Simulation summary

Q: What does PET-OMAD-S (machine-learned potential) give for hexagonal HfSiTi [P63/mmc] ((0001) plane strained biaxially by +2.4%, remaining dimensions unchanged) (remark: without LO-TO splitting)?
A: The highest zone-center phonon frequency is 309 cm-1.

Task: estimate the PBEsol+D3 result for orthorhombic BPS4 [I222] ((001) in-plane biaxial strain of +1.2%) (remark: without LO-TO splitting).
Answer: highest zone-center phonon frequency 735 cm-1

Task: estimate the PET-OMAD-S+D3(BJ) (machine-learned potential) result for rhombohedral Al2Ga3N7Y2 [R3m] (remark: without LO-TO splitting).
Answer: highest zone-center phonon frequency 708 cm-1

Q: What does PBEsol give for fluorite-type Al2Cu (at 10 GPa) (remark: without LO-TO splitting)?
A: The highest zone-center phonon frequency is 333 cm-1.

Task: estimate the SevenNet-l3i5 (machine-learned potential) result for rhombohedral InO3Sc [R32] (remark: without LO-TO splitting).
Answer: highest zone-center phonon frequency 588 cm-1

Experimentally, AsB (zinc blende, F-43m) has a highest zone-centre phonon of 698 cm⁻¹ (single crystal, 294 K, Raman spectroscopy).
Task: estimate the GFN1-xTB (tight binding) result for hexagonal AsB [P63/mmc] (remark: without LO-TO splitting).
Answer: highest zone-center phonon frequency 864 cm-1

Q: What does RPBE give for elpasolite Cs2I6LaLi (remark: without LO-TO splitting)?
A: The highest zone-center phonon frequency is 175 cm-1.

Task: estimate the PBEsol result for rhombohedral AlGaP2 [R3m] ((0001) in-plane biaxial strain of +3%) (remark: without LO-TO splitting).
Answer: highest zone-center phonon frequency 419 cm-1

Task: estimate the PET-OMat-S (machine-learned potential) result for monoclinic InNiPt2 [C2/m] (remark: without LO-TO splitting).
Answer: highest zone-center phonon frequency 208 cm-1

Q: What does PET-OMAD-S (machine-learned potential) give for monoclinic Hg2SeTe3Zn2 [Pm] (remark: without LO-TO splitting)?
A: The highest zone-center phonon frequency is 210 cm-1.

Q: What does SevenNet-0 (machine-learned potential) give for tetragonal HfRuSe4 [P4/mmm] (remark: without LO-TO splitting)?
A: The highest zone-center phonon frequency is 204 cm-1.

Task: estimate the SevenNet-0 (machine-learned potential) result for CdSnO3 [R3c] (remark: without LO-TO splitting).
Answer: highest zone-center phonon frequency 645 cm-1